{"formula": "TaCoNiSi₃", "sg": "R3m", "xc": "GGA-PBEsol", "calculated band gap [eV]": 0.00}
{"formula": "Ca₂Sn₄Se₃S₃", "sg": "P2/m", "case": "1 + 1 superlattice", "xc": "GGA-PBEsol", "calculated band gap [eV]": 0.23}
{"formula": "AlGaN₂", "sg": "R3m", "case": "1 + 1 superlattice", "xc": "LDA", "calculated band gap [eV]": 2.73}
{"formula": "SiS₂", "case": "sheet, two layers, parallel, S over S", "xc": "HSE12s", "calculated band gap [eV]": 2.22}
{"formula": "rutile GeO₂", "sg": "P4₂/mnm", "xc": "sX-LDA", "calculated band gap [eV]": 3.61, "measured": "band gap = 4.68 eV (rutile, 10 K, optical absorption)"}
{"formula": "Y₂H₂ClI₃", "sg": "P3m1", "xc": "r2SCAN+D3(BJ)", "calculated band gap [eV]": 3.43}
{"formula": "FrCsPtH₂", "sg": "P4/nmm", "case": "4 + 4 superlattice", "xc": "HSE", "calculated band gap [eV]": 2.03}
{"formula": "B2 CoGa", "sg": "Pm-3m", "xc": "GGA-PBEsol", "calculated band gap [eV]": 0.00}
{"formula": "HfTaW₂Si₂", "sg": "Fmm2", "xc": "r2SCAN+SOC", "calculated band gap [eV]": 0.00}
{"formula": "OsRuN₄", "sg": "Pmn2₁", "case": "2 + 2 superlattice", "xc": "LAK", "calculated band gap [eV]": 0.00}
{"formula": "LaSF", "sg": "P4/nmm", "xc": "HSE", "calculated band gap [eV]": 2.38, "measured": "band gap = 2.8 eV (optical absorption edge)"}
{"formula": "YLuGe₂", "sg": "Pmma", "case": "1 + 1 superlattice", "xc": "WC", "calculated band gap [eV]": 0.00}
{"formula": "Ti₆InSn", "sg": "Pmm2", "case": "1 + 1 superlattice", "xc": "r²SCAN", "calculated band gap [eV]": 0.00}
{"formula": "AgAuIn₄", "sg": "P-6m2", "case": "1 + 1 superlattice", "xc": "LDA", "calculated band gap [eV]": 0.00}
{"formula": "TiNbCoNiCu₂", "sg": "P-3m1", "case": "2 + 2 superlattice", "xc": "GGA-PBEsol", "calculated band gap [eV]": 0.00}
{"formula": "Heusler FeCo₂Si", "xc": "HISS", "calculated band gap [eV]": 0.00}
{"formula": "Ti₂C", "sg": "P-3m1", "xc": "HSE", "calculated band gap [eV]": 0.00}
{"formula": "PbAt₂", "case": "sheet, two layers, parallel, At over a deeper At", "xc": "rev-vdW-DF2", "calculated band gap [eV]": 1.79}
{"formula": "TaRuSi", "sg": "P-6m2", "xc": "GGA-PBEsol", "calculated band gap [eV]": 0.00, "measured": "TaRuSi (oI36, Ima2): band gap = 0 eV (a metal, no gap)"}
{"formula": "T-YTaO4", "sg": "I41/a", "xc": "mBEEF", "calculated band gap [eV]": 4.79, "measured": "YTaO4 (phase not stated): optical gap = 5.2 eV (luminescence excitation spectrum)"}
{"formula": "Ti₃Ge", "sg": "Pm-3n", "xc": "HSE", "calculated band gap [eV]": 0.00}
{"formula": "CaCuAuSn₂", "sg": "P2/c", "case": "2 + 2 superlattice", "xc": "HSE", "calculated band gap [eV]": 0.00}
{"formula": "ScAgCdP₂", "sg": "P3m1", "xc": "PBEsol0", "calculated band gap [eV]": 1.65}
{"formula": "MoO₃", "sg": "P6₃", "xc": "LDA", "calculated band gap [eV]": 2.39, "measured": "MoO3 (α): band gap = 3.0 eV (approximate, reported values vary from 2.7 to 3.2 eV)"}
{"formula": "Ir₂CoNi", "sg": "I-4m2", "xc": "MS1", "calculated band gap [eV]": 0.00}
{"formula": "Zr₂SiGe₃", "sg": "Amm2", "xc": "HISS", "calculated band gap [eV]": 0.00}
{"formula": "TiFeIrAl", "sg": "F-43m", "xc": "HSE", "calculated band gap [eV]": 1.66}
{"formula": "Cu5Au5Sn2", "sg": "P21", "case": "2 + 2 superlattice", "xc": "r²SCAN", "calculated band gap [eV]": 0.00}
{"formula": "TiZnGa", "sg": "P63/mmc", "xc": "r²SCAN", "calculated band gap [eV]": 0.00}
{"formula": "Pu₂Ir₃Rh₃B₄", "sg": "P6/mmm", "case": "1 + 1 superlattice", "xc": "HISS", "calculated band gap [eV]": 0.00}
{"formula": "ZrCuGa", "sg": "P6₃/mmc", "xc": "HSE", "calculated band gap [eV]": 0.00}
{"formula": "SrPtSnSiGe", "sg": "P4mm", "case": "1 + 1 superlattice", "xc": "HSE", "calculated band gap [eV]": 0.00}